Computed values

ZrPtSi2 in Pmn21 (-2.4% biaxial strain in the (010) plane) was studied in PET-OMat-S (machine-learned potential), where its E_strained − E_unstrained equals 14.20 meV/atom and its mean in-plane stress σ∥ (positive = tensile) equals -5.956 GPa.

Within PET-OMat-S (machine-learned potential), TaSi5C5Sn in P3, #143 is found to have a mean atomic volume of 12.4 Å3/atom.

BaSrTi2O6 in Fm-3m was studied in GLLB-SC, where its calculated electronic band gap equals 3.74 eV. When Ba0.5Sr0.5TiO3 (alloy, Pm-3m) is measured, the optical gap is 3.96 eV (film).

metacinnabar (HgS) was studied in MACE-MPA-0 (machine-learned potential) (remark: without LO-TO splitting), where its top zone-centre optical mode equals 150 1/cm. In experiments on HgS (F-43m), the highest zone-centre phonon is 177 cm⁻¹ (film, optical spectra).

CrZrCN in P4/mmm, #123 was studied in MACE-MPA-0 (machine-learned potential) (remark: without LO-TO splitting), where its top zone-centre optical mode equals 549 1/cm.

Within DFT-PBE, PbTi2SnO6 in Fm-3m, #225 (remark: doubtful) is found to have a me* of 0.66 m_0.

Within HSE06@PBE, RbNaGeAs2 in Ima2 is found to have a calculated min. direct gap of 1.411 eV.

Within PBE+D3(BJ), ordered InTe0.25Se0.25S0.5 in P3m1, #156 is found to have a mean atomic volume of 28.9 Å3/atom.

WMo2N3 in C2/m (C2/m order with 50% unlike pairs) was studied in optB88-vdW (remark: doubtful: it includes the strain energy of another functional's geometry), where its energy difference ΔE with respect to the C2/m arrangement having 33% dissimilar-atom pairs equals -0.367 meV/atom.

Within DFT-PBE, PbSrTi2O6 in P4mm (remark: doubtful) is found to have a hole effective mass mh* harmonically averaged over directions of 1.562 m_0.

Within vdW-DF-cx, Ga2SeTe2 in R-3m, #166 (remark: without LO-TO splitting) is found to have a top zone-centre optical mode of 179 1/cm.

TiWC in P3m1, #156 (+2% biaxial strain in the (10-10) plane) was studied in DFT-PBE, where its average electron speed at the Fermi level equals 2.206 10⁵ m/s, its E_strained − E_unstrained equals 13.71 meV/atom and its mean in-plane stress σ∥ (positive = tensile) equals 8.537 GPa.